First-principles data

DFT (PBEsol) predicts that anti-CdCl2-type Cs₂O (+1.5% (0001) biaxial strain) has a total (electronic + ionic) dielectric constant of 11.7.
DFT (r2SCAN) gives VSn4 in I-42m (remark: doubtful) an enthalpy of formation of 0.02 eV per atom.
DFT (LDA) predicts that PtMoS₄ in C2/m (fixed PtMoSe₄ cell) has a calculated VBM–CBM gap of 0.00 eV.
DFT (LDA) predicts that Sr₃Zn₄Si₂ in C2/m (+0.75% (001) biaxial strain) has a DOS near EF (about ±0.2 eV) of 0.411 states/eV per atom, a strain energy Es of 1.024 meV atom⁻¹ and a mean in-plane stress σ∥ (positive = tensile) of 0.924 GPa.
PET-OMAD-S (machine-learned potential) gives Be₃CdZn₃S₇ in R3m a lowest q = 0 optical phonon frequency ν_opt (minus sign if imaginary) of 33.90 cm^-1.
rVV10 predicts that C₂N₄O₄S₃ in C2/c (external pressure of 1.5 GPa) has a calculated minimum direct band gap of 1.456 eV.
r2SCAN-L gives MgAg5Zn2 in I4/mmm (remark: doubtful: the k-mesh, or the interpolation on it, may be too coarse) a DOS near EF (about ±0.2 eV) of 0.299 states/eV per atom.
DFT (LDA) gives CaMgPH in P6₃mc a volume per atom of 17.6 Å³/atom.
HLE17 gives CsCuIrCl₆ in P312 a magnetic moment of 0.11 μB/atom.
PET-MAD-S 1.6 (machine-learned potential) predicts that Sc₂Hg₃Sb₄ in P4̄3m (+1.2% [110] uniaxial strain) has a volume per atom of 32.5 Å³/atom.
DFT (r2SCAN) gives ZnPb2S2Se in C2 (on the lattice of ZnHg2S2Se) (remark: doubtful: it relaxed to a cell whose proportions differ from the given one's by over 8%) a calculated minimum direct band gap of 1.173 eV.
DFT (PBEsol) predicts that Pt₅Au in Cmmm (remark: doubtful: two programs disagree under PBEsol) has an extinction coefficient κ (λ = 589 nm) of 4.471.
DFT (PBEsol) gives TiFe₂Ge in Fm3̄m (fixed HfFe₂Ge cell) (remark: doubtful) a Poisson's ratio from the Hill-averaged bulk and shear moduli of 0.225, a vL (polycrystal) of 6.086 km s⁻¹, a polycrystalline transverse sound velocity of 3.625 km s⁻¹ and an elastic-constant Debye temperature TD of 510.1 K.
DFT (PBEsol) predicts that Sc₂InS in R3̄m (-1.5% [11̄00] uniaxial strain) has a volume per atom of 20.1 Å³/atom.
r2SCAN+D4 predicts that C₂N₂Se₃ in Pnma (external pressure of 2 GPa) has a calculated minimum direct band gap of 2.130 eV.
DFT (r2SCAN) predicts that Pd₃Mg in I4/mmm (remark: doubtful: the average over energy may be far from the value at the Fermi level itself, and can even change the other way) has a DOS near EF (about ±0.2 eV) of 0.621 states/eV per atom.
hybrid DFT (HSE06) predicts that HfSe₂ in Pnma has a volume per atom of 20.4 Å³/atom.
hybrid DFT (HSE06) predicts that HgCd3Se2Te2 in R3m (-3% biaxial strain in the (10-10) plane, other dimensions held) has a calculated minimum direct band gap of 0.689 eV, a strain energy Es of 20.49 meV atom⁻¹ and a mean in-plane stress σ∥ (positive = tensile) of -3.464 GPa.
Stillinger-Weber (force field) gives ordered Hg₀.₅Cd₀.₅Se₀.₅Te₀.₅ in P3m1 (-1.2% [11̄00] uniaxial strain) a volume per atom of 30.7 Å³/atom.
DFT (r2SCAN) predicts that CaZrN2 in R-3m has a volume per atom of 13.3 Å³/atom.
hybrid DFT (HSE06) gives PdCu4Ag in F-43m a DOS near EF (about ±0.2 eV) of 0.255 states/eV per atom.
DFT (PBEsol) predicts that Hf3Si2 in P4/mbm has a mean distance to the closest neighbouring atom of 2.606 Å, a cell length a of 6.971 Å, a c of 3.616 Å and a first-shell ⟨d⟩ at the Hf site of 2.750 Å. In experiments on it, a = 6.988, c = 3.675 Å (X-ray diffraction).
DFT (r2SCAN) predicts that wurtzite-stannite Cu2CdGeS4 in Pmn21 (-0.8% uniaxial strain along [001]) has a hole effective mass mh* harmonically averaged over directions of 0.482 mₑ, a strain energy Es of 0.529 meV atom⁻¹ and a σ_uniaxial (tensile > 0) of -0.953 GPa.
PET-MAD-S 1.6 (machine-learned potential) predicts that Cd₃Zn₃Se₅Te in P3m1 (+1.6% (0001) biaxial strain, out-of-plane dimension fixed) has a strain energy Es of 4.735 meV atom⁻¹ and a mean in-plane stress σ∥ (positive = tensile) of 1.717 GPa.